SnO2 (P3221), neutral O vacancy, 27-atom cell; DFT-r2SCAN; calculated widest gap near the Fermi level 2.481 eV; calculated gap between filled and empty levels 2.481 eV; vs lab value: undoped SnO2 (phase not stated): band gap 3.6 eV (bulk, approximate)
Y<sub>2</sub>GeI<sub>2</sub> (R-3m, No. 166), 2D form, number of layers: 2; r²SCAN+rVV10; calculated smallest direct gap 0.798 eV
InGaZnO4 (R3m); MACE-MPA-0 (machine-learned potential); energy of formation -1.80 eV/atom
Sc<sub>2</sub>TaNbO<sub>8</sub> (P2, No. 3); DFT-PBEsol; lattice constant a 4.797 Å; lattice constant b 5.657 Å; lattice constant c 5.077 Å; density 5.928 g/cm³; mean distance to the nearest neighbour 1.942 Å; β of the conventional cell 91.28 °
La<sub>3</sub>Pb<sub>7</sub> (Cmmm, No. 65), (100) slab, 9.5-Å-thick slab; DFT-PBE (remark: doubtful); density of states within about 0.2 eV of the Fermi level 0.561 states/eV per atom
NaPtInPb (F-43m, No. 216), (110) slab, 9.7-Å-thick slab; DFT-PBEsol; density of states within about 0.2 eV of the Fermi level 0.323 states/eV per atom
GeBi<sub>2</sub>Sb<sub>2</sub>Te<sub>7</sub> (P3m1, No. 156); rev-vdW-DF2; calculated widest gap near the Fermi level 0.223 eV; calculated gap between filled and empty levels 0.223 eV
CrSi2 (P6422), neutral Cr vacancy, 27-atom cell, Cr-rich; LAK (remark: doubtful: it includes the strain energy of another functional's geometry); defect formation energy 2.63 eV
Hf<sub>3</sub>Zn<sub>2</sub>CoGa<sub>3</sub> (P-6, No. 174); DFT (LDA); density of states within about 0.4 eV of the Fermi level 0.483 states/eV per atom
InAl<sub>2</sub>PAs<sub>2</sub> (Cm, No. 8); DFT-PBEsol; volume 23.6 Å³/atom
ScAlIn<sub>2</sub>O<sub>6</sub> (R3, No. 146); PW91; calculated band gap 2.27 eV
ilmenite-type lithium metaniobate, (0001) slab, 14.2-Å-thick slab; HSE06@PBE; calculated smallest direct gap 5.937 eV; vs lab value: bulk LiNbO3 (R3c): smallest direct gap 4.12 eV (optical absorption)
MnP-type rhodium monogermanide, (001) slab, 13.0-Å-thick slab; rev-vdW-DF2 (remark: doubtful: it includes the strain energy of another functional's geometry); surface energy 1.77 J/m2
SnSi<sub>2</sub>CGe<sub>2</sub> (Cm, No. 8), (010) slab, 5.5-Å-thick slab; r²SCAN+D3(BJ); work function 4.57 eV
Pb<sub>2</sub>ZrNbO<sub>6</sub> (P4/m, No. 83); DFT-PBEsol; volume 13.5 Å³/atom
baddeleyite-type NbNO (P21/c), (001) surface, 10.3 Å film; DFT (LDA); ionization energy 6.96 eV
NaAg<sub>4</sub>Cl<sub>5</sub> (P-1, No. 2); DFT-PBE; lattice constant a 4.003 Å; lattice constant b 6.865 Å; lattice constant c 8.876 Å; density 4.719 g/cm³; mean distance to the nearest neighbour 2.797 Å; mean distance from Na to its 6 nearest neighbours 2.839 Å
TiCrB<sub>4</sub> (P6/mmm, No. 191); AM05; density of states within about 0.4 eV of the Fermi level 0.518 states/eV per atom; spin polarisation near the Fermi level 23.95 %; largest spin moment on one atom 0.597 μB
GaAlSb<sub>2</sub> (R3m, No. 160), (11-20) slab, 6.5-Å-thick slab; DFT-PBEsol; mean distance to the nearest neighbour 2.655 Å; distance between the film's outermost nuclei 4.905 Å; shortest distance between two atoms 2.641 Å
Mo<sub>2</sub>S<sub>2</sub>SeTe (P3m1, No. 156), neutral tellurium vacancy, cell size N<sub>atoms</sub> = 24; B3LYP (remark: doubtful: the run may have ended in a false, metastable or unconverged electronic or spin state); calculated gap between filled and empty levels 0.000 eV; net spin moment of the cell 0.500 μB; largest spin moment on one atom 0.196 μB
InAl<sub>2</sub>P<sub>3</sub> (P3m1, No. 156), neutral phosphorus self-interstitial, cell size N<sub>atoms</sub> = 24; DFT-PBE; largest shift of a host atom 0.935 Å
TaWGe<sub>2</sub>Si<sub>2</sub> (C2/m, No. 12); DFT-PBE; shortest distance between two atoms 2.704 Å
HfSnS<sub>4</sub> (P3m1, No. 156), indium atom occupying a hafnium lattice site, substituted fraction x = 1/4; rev-vdW-DF2; substitution energy 4.67 eV
SnGeS<sub>2</sub>Se<sub>2</sub> (C2, No. 5); MACE-MPA-0 (machine-learned potential); volume 29.0 Å³/atom
YNi<sub>5</sub> (P6/mmm, No. 191); DFT-r2SCAN; calculated band gap 0.00 eV; vs lab value: band gap 0 eV (Haucke compound, a metal, no gap)
In<sub>2</sub>Ga<sub>3</sub>AlSb<sub>4</sub>As<sub>2</sub> (Cm, No. 8); DFT-PBEsol; density 5.364 g/cm³; mean distance to the nearest neighbour 2.586 Å; lattice constant a 16.10 Å; lattice constant b 4.301 Å; lattice constant c 10.26 Å; β of the conventional cell 106.0 °
B<sub>3</sub>As<sub>2</sub>Sb (P3m1, No. 156), (11-20) slab, 7.0-Å-thick slab; DFT-PBEsol; electron affinity 4.77 eV
CuAu-ordered Ga2AsSb (P-4m2), neutral Li interstitial, under +2.4% of biaxial strain in the (001) plane, 32-atom cell, from the pure elements; DFT-PBEsol; defect formation energy -0.40 eV
IrCoCuAl<sub>3</sub> (P4mm, No. 99), silicon atom occupying an aluminum lattice site (next to 4 Cu and 4 Ir), substituted fraction x = 1/12; DFT-PBEsol; density of states within about 0.4 eV of the Fermi level 0.316 states/eV per atom; spin polarisation near the Fermi level 0.70 %; net spin moment of the cell 1.151 μB; largest spin moment on one atom 0.347 μB
Ga2NAs (P-4m2), neutral Ga-on-As antisite, 32-atom cell, from the pure elements; WC (remark: doubtful: it includes the strain energy of another functional's geometry); defect formation energy 1.11 eV
monoclinic zirconium(IV) oxide (P2<sub>1</sub>/c, No. 14); TPSS (remark: doubtful: it includes the strain energy of another functional's geometry); energy of formation -3.52 eV/atom; vs lab value: formation enthalpy -258.5 kcal/mol (monoclinic, 298 K)
AlB2-type CrB2 (P6/mmm); RPBE; density of states within about 0.4 eV of the Fermi level 0.718 states/eV per atom; spin polarisation near the Fermi level 47.17 %; largest spin moment on one atom 1.037 μB; vs lab value: ordered moment 0.5 μB (hexagonal C32 (AlB2-type), single crystal, for Cr, neutron scattering)